Formula	Symmetry	Case	Method	Remark	Result	experiment
InAl4BN6	#8	-	HSE06	-	calculated smallest direct gap 3.726 eV; median energy of optical transitions 9.642 eV	-
B13P2	R-3m	-	RPA@r²SCAN	-	formation enthalpy 0.1 eV per atom	formation enthalpy -167 kJ/mol (298 K)
TiSi3O8	#10	-	revTPSS	-	conduction-band effective mass 1.09 m_e	-
VPt2Se5Te	#156	-	rVV10	-	atomic volume 23 Å³/atom	-
CrAu5	#6	-	HSE06	-	calculated bandgap energy 0.0 eV	-
ScTaPd6	#38	-	r2SCAN	-	crystal density 11.61 g/cm^3; mean nearest-neighbour distance 2.750 Å; unit-cell edge length a 7.907 Å; lattice parameter b 5.587 Å; c-axis length 16.79 Å	-
Fe2CoMn3	#10	at 8 GPa	v2-sregTM	-	calculated bandgap energy 0.0 eV	-
La2Ag3Al	#69	strained +2.25% in shear between [001] and [010]	PET-OMat-S (machine-learned potential)	-	ΔE vs. the undeformed cell 0.925 meV per atom; τ 0.544 GPa	-
V5MnNi4	P4/mmm	-	r2SCAN	doubtful	net magnetic moment μ 0.2 μB per atom	-
Mo4CuGeC2	#187	lattice parameters set to Mo4AuGeC2 values	r2SCAN	-	C33 224.5 GPa; C44 66.26 GPa; polycrystalline Poisson's ratio ν (Hill average) 0.306; longitudinal sound velocity vl (polycrystalline) 5.671 km s⁻¹; transverse sound velocity vt of the polycrystalline aggregate 2.996 km s⁻¹; ΘD (elastic) 417.5 K	-
LiSbSe2	#166	-	LDA	-	formation enthalpy -0.6 eV per atom	-
Zr5Cd2C3	R-3m	-	TM	-	formation enthalpy -0.7 eV per atom	-
ordered PbSe0.75Te0.25	-	isolated sheet	PBEsol	doubtful	valence band maximum below the vacuum level 4.4 eV	-
ScB3N4	#38	Imm2-ordered	B3PW91	-	E_onset (α = 10 μm⁻¹) 2.283 eV; reflectivity at 589 nm 22.65 %; n at 589 nm 2.816; extinction coefficient κ (λ = 589 nm) 0.031; n at 193 nm 2.553	-
La3Ga5SnO14	#150	(0001) plane strained biaxially by -2%	HSE06+BSE	-	refractive index at 589 nm including excitonic effects 1.990	-
Ti2CuAl2	#107	-	WC	-	calculated bandgap energy 0.0 eV	-
D019 Mn3Sn	-	-	PBEsol	-	atomic volume 13 Å³/atom	volume 15.77 Å³/atom (diffraction)
Ca3Y2MoO9	#164	-	revTPSS	doubtful	conduction-band effective mass 0.80 m_e	-
Pt2NiSi3	R3m	-3% biaxial strain in the (11-20) plane	SOGGA	-	density of electronic states g(E) within roughly 0.2 eV on either side of the Fermi level 0.438 states/eV per atom	-
WGeO4	#52	(001) plane strained biaxially by +1%	r2SCAN	-	unit-cell edge length a 5.602 Å; lattice parameter b 11.53 Å; c-axis length 4.953 Å; crystal density 6.653 g/cm^3; mean nearest-neighbour distance 1.867 Å; min. W–1NN distance 1.807 Å	-
GdAgOSe	#129	lattice parameters set to LaAgOSe values	HSE06	-	maximum spin magnetic moment on a single atom 6.852 μ_B	-
Hf2NbMn3	R-3m	-	PBEsol	-	formation enthalpy -0.2 eV per atom	-
C8H7NO2	#4	-	LDA	doubtful	mh* (harmonic average over directions) 2.353 m_e	-
Hf6AlGaN	#156	-	PBEsol	-	atomic volume 18 Å³/atom	-